Task: estimate the rSCAN result for a neutral Ni_Si center in Co3NiSi8 (cobalt nickel silicide) in Pm-3m (24-atom cell, from the pure elements) (remark: doubtful: it includes the strain energy of another functional's geometry).
Answer: ΔEf 1.20 eV

Task: estimate the PBE+D3(BJ) result for a neutral Se_W center in NbWSe4 (niobium tungsten selenide) in P-6m2 (under -2.4% of biaxial strain in the (0001) plane, 24-atom cell).
Answer: mean radial shift ⟨Δr⟩ of the defect's first neighbours (negative if inward) 0.098 Å and maximum displacement of a host atom from its unrelaxed position 0.169 Å

Q: What does GGA-PBE give for ordered Sn0.125Ge0.625Si0.25 in R3m?
A: The lattice parameter along the a axis is 4.102 Å and the c lattice constant is 40.18 Å.

Task: estimate the MACE-MPA-0+D3(BJ) (machine-learned potential) result for Y2TaSbO8 in P2.
Answer: bulk modulus B0 129 GPa

Q: What does HSE06@PBE give for an atomically thin sheet of ordered InTe0.25Se0.5S0.25 in Cm (1 layer)?
A: The computed direct band gap is 2.005 eV.

Q: What does GGA-PBEsol give for a slab model of the (11-20) surface of titanium (Ti) (about 7 Å thick, with Ta for the outermost Ti)?
A: The mean density of states in a window of roughly ±0.2 eV centred on EF is 1.440 states/eV per atom.

In experiments on YN (Fm-3m), a = 4.894 Å (powder).
Q: What does r²SCAN give for rock-salt yttrium mononitride?
A: The lattice parameter along the a axis is 4.896 Å.

Task: estimate the DFT-LDA result for ordered Sn0.5Ge0.5S0.5Se0.5 (11-20) in R3m (8.0 Å film).
Answer: E_vac − E_VBM 4.91 eV

Task: estimate the PET-OMat-S (machine-learned potential) result for Cs4CdPb3Br12 (cesium cadmium lead bromide) in Im-3m (remark: doubtful: the cell and its end members may not have kept one structure).
Answer: formation energy referenced to the Pm-3m phases of CsPbBr3 and CsCdBr3 2.253 meV atom⁻¹

Q: What does PET-OMat-S (machine-learned potential) give for Hf3NbTi4Si8 (hafnium niobium titanium silicide) in Pmm2?
A: The ΔEf is -0.46 eV per atom.

Task: estimate the PET-OMAD-S (machine-learned potential) result for ordered Cd0.5Hg0.5S0.5Se0.5 (11-20) in P3m1 (8.6 Å film).
Answer: γ_surf 0.24 J/m²

Q: What does r²SCAN give for intermetallic CuAl3 (111) in Pm-3m (11.4 Å film) (remark: doubtful: it includes the strain energy of another functional's geometry)?
A: The γ_surf is 0.83 J/m².

Task: estimate the GGA-PBEsol result for ordered Sb2Te2.5Se0.5 in Cm.
Answer: ΔEf -0.14 eV per atom

Task: estimate the GGA-PBEsol result for Si2CGe (100) in Pmn21 (5.1 Å film).
Answer: work function φ 4.87 eV

Q: What does GGA-PBEsol give for intermetallic Nb3Ir in Pm-3n?
A: The mean density of states in a window of roughly ±0.4 eV centred on EF is 0.761 states/eV per atom.

Task: estimate the GGA-PBEsol result for the (001) surface of wolframite-type ScTaO4 in P2/c (5.1 Å film).
Answer: computed direct band gap 2.907 eV

Q: What does GGA-PBEsol give for intermetallic TiMoRe2 (110) in Fm-3m (11.0 Å film) (remark: doubtful: it includes the strain energy of another functional's geometry)?
A: The γ_surf is 3.33 J/m².

Q: What does PET-MAD-S 1.6 (machine-learned potential) give for TiPdSi2 (titanium palladium silicide) in Pmn21?
A: The average volume per atom is 14.3 Å³/atom.

Task: estimate the GGA-PBEsol result for B2 MgLi (110) in Pm-3m (4.8 Å film).
Answer: γ_surf 0.66 J/m²

Q: What does DFT-LDA give for a slab model of the (001) surface of intermetallic LiZn (about 7 Å thick, with Ag for the outermost Li)?
A: The computed energy band gap is 0.00 eV.

Experimentally, Mg0.5Zn0.5O (alloy) has a band gap of 4.5 eV (film).
Q: What does HSE06@PBE give for ordered Mg0.5Zn0.5O in R-3m?
A: The computed width of the largest electronic gap close to EF is 4.492 eV and the computed HOMO-LUMO energy gap ΔEHL is 4.492 eV.

Experimentally, TlInSe2 (I4/mcm) has a volume of 27.77 Å³/atom (diffraction).
Q: What does DFT-LDA give for thallium indium diselenide (TlInSe2) in I4/mcm?
A: The average volume per atom is 25.8 Å³/atom.

Q: What does SevenNet-l3i5 (machine-learned potential) give for ordered AlP0.4As0.6 (11-20) in R3m (4.0 Å film)?
A: The γ_surf is 0.63 J/m².

Task: estimate the AM05 result for a neutral V_Na center in Na2FeCoF6 (sodium iron cobalt fluoride) in C2/m (30-atom cell).
Answer: total spin moment ms of the cell 22 μ_B and largest local magnetic moment (spin contribution) 3.831 μ_B

Task: estimate the GGA-PBEsol result for a neutral Cd_i center in cubic spinel cadmium indate (28-atom cell).
Answer: maximum displacement of a host atom from its unrelaxed position 1.673 Å

Task: estimate the SevenNet-0 (machine-learned potential) result for a neutral V_Al center in InAlO3 (indium aluminum oxide) in R3c (40-atom cell, from the pure elements).
Answer: ΔEf 11.02 eV

Q: What does GGA-PBEsol give for an atomically thin sheet of ordered Zr0.5Ti0.5Se2?
A: The work function φ is 5.37 eV.

Task: estimate the HSE result for ordered Sn0.5Ge0.5O2 (010) in Cmmm (13.3 Å film).
Answer: E_vac − E_VBM 8.58 eV

Task: estimate the GGA-PBEsol result for a neutral V_As center (site 4 of 4) in ordered Ga0.5Al0.5As in P1 (32-atom cell, from the pure elements).
Answer: ΔEf 3.69 eV

Task: estimate the GGA-PBEsol result for TiVO4 in P21.
Answer: computed energy band gap 0.00 eV

Q: What does vdW-DF2 give for ordered W0.6Mo0.4 (010) in Fmmm (8.9 Å film)?
A: The work function φ is 4.50 eV.

Q: What does PBEsol+D3(BJ) give for an atomically thin sheet of copper indium telluride (CuInTe2) in P-4m2 (2 layers)?
A: The E_vac − E_VBM is 4.29 eV.